Computed values

Compound	Symmetry	System	measured	Method	Remark	Result
Au1 In2	Fm-3m	under biaxial strain of -1.5% in the (110) plane	unstrained Au1 In2 (Fm-3m): volume 22.91 Å³/atom (diffraction)	TM	-	volume 22.8 Å³/atom
C2 Ge3 Si5	R3m	-	-	HSE06	doubtful: it includes the strain energy of another functional's geometry	formation energy 0.38 eV/atom
Pt4 W1	I4/m	under biaxial strain of +1.2% in the (110) plane	-	OFR2	-	density of states within about 0.2 eV of the Fermi level 0.868 states/eV per atom
C<sub>18</sub>H<sub>10</sub>S<sub>4</sub>	P-1	-	-	SCC-DFTB+LJ (tight binding)	doubtful	electron effective mass 1.81 m_e